{"formula": "Ga₂CuAgTe₂Se₂", "sg": "C2", "xc": "r2SCAN+rVV10", "volume [Å³ per atom]": 26}
{"formula": "Al2Si", "sg": "P63/mmc", "xc": "r²SCAN", "volume [Å³ per atom]": 16}
{"formula": "Mg₅LaSb₉Se₉S₁₁", "sg": "Cm", "xc": "r²SCAN", "volume [Å³ per atom]": 27}
{"formula": "PdTl₂As₄Se₆S₂", "sg": "P1̄", "xc": "r2SCAN+rVV10", "volume [Å³ per atom]": 26}
{"formula": "SnGeTe₂", "sg": "R3m", "xc": "r²SCAN", "volume [Å³ per atom]": 30}
{"formula": "BeZn₂MgS₄", "sg": "I4̄2m", "xc": "r2SCANh", "volume [Å³ per atom]": 19}
{"formula": "Sn2SbS2I3", "sg": "Cmc21", "xc": "r2SCAN+rVV10", "volume [Å³ per atom]": 32}
{"formula": "VCuTlO₄", "sg": "Pna2₁", "xc": "r2SCAN+U", "volume [Å³ per atom]": 16}
{"formula": "W₂V₂NaKO₁₂", "sg": "Pc", "xc": "r²SCAN", "volume [Å³ per atom]": 15}
{"formula": "VCu₃SeS₃", "sg": "Pmn2₁", "xc": "r2SCAN+rVV10", "volume [Å³ per atom]": 18}
{"formula": "RuSb₂O₆", "sg": "P4₂/mnm", "xc": "r²SCAN", "volume [Å³ per atom]": 12}
{"formula": "Nb₃SnK₂O₉", "sg": "Pmm2", "xc": "r²SCAN", "volume [Å³ per atom]": 13}
{"formula": "KNa₃LiC₂N₇", "sg": "C2/m", "xc": "r²SCAN", "volume [Å³ per atom]": 13}
{"formula": "trigonal Bi₂Pt", "sg": "P31m", "xc": "r2SCAN+D4", "volume [Å³ per atom]": 26, "experiment": "Bi2Pt (Pa-3): volume 25.08 Å³/atom (diffraction)"}
{"formula": "PdAu3Al4", "sg": "R3", "xc": "r²SCAN", "volume [Å³ per atom]": 16}
{"formula": "VNbLaB₆", "sg": "Amm2", "xc": "r²SCAN", "volume [Å³ per atom]": 11}